Simulation summary

| formula | symmetry | system | functional | result | measured |
|---|---|---|---|---|---|
| SnSi4C5 | Cm | - | PET-MAD-S 1.6 (machine-learned potential) | lowest optical phonon at the zone centre (negative if imaginary) 157.5 cm⁻¹ | - |
| LaCoSb3 | C2/m | - | PBEsol | density of states within about 0.2 eV of the Fermi level 0.454 states/eV per atom | - |
| Zn2SSe | P3m1 | - | PBE0 | calculated smallest direct gap 3.534 eV | - |
| HfTiV2O8 | Cmm2 | -1% biaxial strain in the (010) plane | r2SCAN | lattice constant a 6.423 Å; lattice constant b 6.550 Å; lattice constant c 5.936 Å; density 6.067 g/cm³; mean distance to the nearest neighbour 1.912 Å; shortest distance from V to its first shell of neighbours 1.868 Å | - |
| ThSi (thorium monosilicide) | P6_3/mmc | +1.5% [0001] uniaxial strain | r2SCAN | lowest optical phonon at the zone centre (negative if imaginary) 66.80 cm⁻¹ | - |
| c-boron arsenide | - | - | PBEsol+SOC | calculated band gap 1.02 eV | band gap = 1.82 eV (cubic (zinc blende), single crystal, 300 K, UV-visible absorption) |
| tungsten molybdenum nitride WMoN2 | P3m1 | biaxial ε_∥ = +1%, (10-10) plane | revPBE | volume 12.1 Å³/atom | - |
| PtSe2Te2Zr | - | 2D sheet, ε_biax = +1.5% in plane | revTPSS | calculated band gap 0.44 eV | - |
| CaGe2 (calcium digermanide) | P6_3mc | biaxial ε_∥ = +1%, (0001) plane | PET-MAD-S 1.6 (machine-learned potential) | energy relative to the unstrained cell 1.717 meV/atom; mean in-plane stress, positive in tension 1.167 GPa | - |
| Pb2TiSnO6 | I4/m | - | LDA | lowest optical phonon at the zone centre (negative if imaginary) -74.81 cm⁻¹; mean electronic relative permittivity 7.108; long-wavelength refractive index (mean over directions) 2.666; birefringence (extraordinary less ordinary index) 0.011 | - |
| C15 CaPd2 | - | P = 1.5 GPa | PBE | lattice constant a 7.701 Å; density 7.357 g/cm³; mean distance to the nearest neighbour 2.879 Å; shortest distance from Ca to its first shell of neighbours 3.193 Å; longest distance from Ca to its first shell of neighbours 3.335 Å; change in volume -1.528 % | CaPd2 (Fd-3m) at ambient pressure: a = 7.665 Å (powder) |
| YAlO3 (yttrium orthoaluminate) | Imma | - | PET-OMAD-S (machine-learned potential) | volume 10.1 Å³/atom | YAlO3 (P63/mmc): volume = 12.34 Å³/atom (diffraction) |
| CdHgSeTe | Pmm2 | +5.4% shear strain between [001] and [010] | LDA | energy relative to the unstrained cell 5.683 meV/atom; shear stress 1.113 GPa | - |
| P2SZr2 | P6_3/mmc | - | r2SCAN | calculated band gap 0.00 eV | - |
| K3OS2 | P3 | +1.6% equibiaxial strain in (0001), other strain components zero | PBE | mean distance to the nearest neighbour 2.296 Å; shortest distance from K to its first shell of neighbours 2.699 Å; longest distance from K to its first shell of neighbours 2.779 Å | - |
| indium boride In2B | Pnnm | - | PBE | energy of formation 0.60 eV/atom | - |
| MgAl2O4 (magnesium aluminum oxide) | R3m | biaxial ε_∥ = -0.5%, (0001) plane | HSE06@PBE | calculated smallest direct gap 6.260 eV | - |
| TiSi | Cmmm | +4.5% biaxial strain in the (001) plane | PW91 | density of states within about 0.2 eV of the Fermi level 0.673 states/eV per atom | - |
| titanium tin molybdenum sulfide Ti2SnMoS8 | C2/m | - | GFN1-xTB (tight binding) | volume 18.9 Å³/atom | - |
| In2BP2As | P3m1 | - | PBEsol | bulk modulus 72 GPa | - |
| Hf2O8SiZr | I-4m2 | - | PBE | energy of formation -3.23 eV/atom | - |
| ruthenium palladium nickel silicide Ru6PdNiSi4 | Pm | biaxial ε_∥ = -1.5%, (001) plane | PBE | volume 13.0 Å³/atom | - |
| scandium gallium aluminum oxide ScGaAl2O6 | R3 | biaxial ε_∥ = +3%, (0001) plane | PBEsol | calculated smallest direct gap 3.585 eV | - |
| γ-Ba4O9Ta2 | P6_3/m | biaxial ε_∥ = -2.4%, (0001) plane | HSEsol | calculated smallest direct gap 5.597 eV | - |